formula & space group & system & theory & result & measured \\
\hline
hexagonal EuLiP & No. 194 & - & GGA-PBEsol & average DOS within approximately ±0.2 eV of the Fermi level 1.528 states/eV per atom; spin polarisation in the vicinity of the Fermi level 99.37 %; maximum local spin moment 6.572 μ_B & - \\
trigonal Mg$_{5}$ZnS$_{2}$Te$_{4}$ & No. 156 & - & WC & calculated E$_{g}$ (direct) 1.436 eV & - \\
trigonal ordered Cs$_{0.5}$Li$_{0.5}$Te$_{0.5}$Se$_{0.5}$ & No. 156 & - & r²SCAN & conduction-band effective mass 0.40 m_e & - \\
Rb5AgO2Te & P4/mmm & - & r²SCAN & bulk modulus B$_{0}$ 22 GPa & - \\
rhombohedral Ba$_{2}$SbTaO$_{6}$ & No. 148 & at 6 GPa & rev-vdW-DF2 & conduction-band effective mass 0.49 m_e & - \\
Cu5Zn2Ga & I4/mmm & +2.4% uniaxial strain along [110] & r²SCAN & V/N 12.4 A^3/atom & - \\
trigonal Rh$_{5}$PtNi$_{4}$ & No. 156 & - & GGA-PBEsol & total magnetic moment per atom 0.40 μ_B/atom & - \\
monoclinic Ta$_{2}$Se$_{3}$ & No. 11 & +1% uniaxial strain along [100] & r²SCAN & a 6.677 angstrom; lattice constant b 3.421 angstrom; unit cell dimension c 9.269 angstrom; mass density 9.716 g cm⁻³; average nearest-neighbour interatomic distance 2.575 angstrom; shortest bond length from Se to its first coordination sphere 2.518 angstrom & Ta2Se3 (P21/m): a = 6.495, b = 3.408, c = 9.206 Å (cell quoted from ICSD 42982, on the paper's own axes); unstrained Ta2Se3 (Mo2S3 type, P21/m): density 10.04 g/cm³ (X-ray density, X-ray diffraction) \\